Simulation summary

In2Sc5N7 [C2/m], C2/m site ordering, fraction of unlike pairs = 48%; PBE0; calculated minimum direct band gap 3.143 eV
ordered CdBiS2I0.5Br0.5 [Cm], ε_biax = +1.2% in the (001) plane; HSE06@PBE; calculated minimum direct band gap 2.475 eV
HfSiC2 [P6_3mc]; PBE0@PBE; calculated minimum direct band gap 2.465 eV
ordered MoS1.5Se0.5, two-dimensional (2D) nanosheet; PBE0@PBE; calculated minimum direct band gap 2.907 eV
ordered In0.75Al0.25P0.5As0.5 [Cm]; HSEsol; calculated minimum direct band gap 1.030 eV
ordered InP0.5As0.5 [P-4m2]; GW (G0W0 from PBE); calculated minimum direct band gap 0.603 eV
GaCdS2Cl [P2/m]; HSE06@PBE; calculated minimum direct band gap 1.522 eV
GaP [R-3m]; HSE06@PBE; calculated minimum direct band gap 1.865 eV [experiment: GaP (F-43m): smallest direct gap = 2.9 eV (0 K)]
rock-salt ZnO [Fm-3m], ε_biax = -0.8% in the (001) plane; GW (G0W0 from LDA); calculated minimum direct band gap 3.828 eV [experiment: unstrained ZnO (P63mc): band gap = 3.37 eV (powder, 10 K, photoluminescence)]
CdZnSn2O6 [R3], -1.5% uniaxial strain along [11-20], other dimensions held; r2SCAN; calculated minimum direct band gap 2.067 eV
HgO [Imm2]; PBE+D3(BJ) (remark: doubtful); calculated minimum direct band gap 0.333 eV
α-GeTe [R3m]; LDA; calculated minimum direct band gap 0.507 eV
TiZnBr6 [R-3]; LDA; calculated minimum direct band gap 1.141 eV
Mg3ZnO4 [Cmmm]; GW (G0W0 from PBE); calculated minimum direct band gap 5.693 eV
ZB InP; PBE; calculated minimum direct band gap 0.669 eV [experiment: band gap = 1.34 eV (zincblende, 300 K, direct)]
SnSi5Ge6 [Pmm2], +0.75% [010] uniaxial strain; PBE0@PBE (remark: doubtful: the step to a band edge, which was taken from another method's bands, may not hold here); calculated minimum direct band gap 1.396 eV
α-WO3 [P4/nmm], applied [001]–[110] shear of +1.5%; HSE06@PBE; calculated minimum direct band gap 2.183 eV [experiment: unstrained WO3 (P21/c): smallest direct gap = 3.5 eV (direct optical gap, photoelectrochemical)]
NaLaTi2O6 [Pmm2], at 2.5 GPa; r2SCAN; calculated minimum direct band gap 2.697 eV
ScGa2BN4 [P3m1]; GW (G0W0 from PBE); calculated minimum direct band gap 3.554 eV
AlPO4 [P2_1], ε_biax = -1.5% in the (010) plane; r²SCAN+D3(BJ); calculated minimum direct band gap 6.173 eV
Ga3In9Se6TeS5 [P31m]; PBEsol+D3(BJ); calculated minimum direct band gap 0.488 eV
MgZnO2 [C2/m], at 10 GPa; PBE0@PBE; calculated minimum direct band gap 5.475 eV [experiment: MgZnO2 (alloy, P63mc): band gap = 4.5 eV (film)]
BiCl3, two-dimensional (2D) nanosheet, uniaxial strain ε_yy = -0.8%, y in-plane and ⊥ shortest lattice vector; revPBE; calculated minimum direct band gap 3.489 eV
GaIn2PAs2 [Cm]; HSE06@PBE; calculated minimum direct band gap 0.817 eV